tetragonal Mg5Lu6Ge5O24 (space group I-42d); a hybrid's calculation of manganese's light (HSE06 ΔSCF on r²SCAN+U's structure, scaled to measurement); energy of Mn²⁺'s emission: 2.1 eV
monoclinic HfCaGeO5 (space group C2/c); a hybrid's calculation of manganese's light (HSE06 ΔSCF on r²SCAN+U's structure, scaled to measurement); energy of Mn²⁺'s emission: 2.02 eV
monoclinic ZnSBr2 (space group C2); a hybrid's calculation of manganese's light (HSE06 ΔSCF on r²SCAN+U's structure, scaled to measurement); energy of Mn²⁺'s emission: 2.33 eV
rhombohedral CaSiF6 (space group R-3); a hybrid's calculation of manganese's light (HSE06 ΔSCF on r²SCAN+U's structure, scaled to measurement); energy of Mn²⁺'s emission: 2.45 eV
orthorhombic ZnMg2TeO6 (space group Pna2_1); a hybrid's calculation of manganese's light (HSE06 ΔSCF on r²SCAN+U's structure, scaled to measurement); energy of Mn²⁺'s emission: 1.43 eV
orthorhombic ZnMg2O3 (space group Pnma), ion: Mn2+, site: Mg; a hybrid's calculation of manganese's light (HSE06 ΔSCF on r²SCAN+U's structure, scaled to measurement); energy of Mn²⁺'s emission: 1.68 eV
tetragonal ZrCaLi2F8 (space group I-4m2); a hybrid's calculation of manganese's light (HSE06 ΔSCF on r²SCAN+U's structure, scaled to measurement); energy of Mn²⁺'s emission: 2.18 eV
tetragonal W2CdCaO8 (space group I-4); a hybrid's calculation of manganese's light (HSE06 ΔSCF on r²SCAN+U's structure, scaled to measurement); energy of Mn²⁺'s emission: 2.33 eV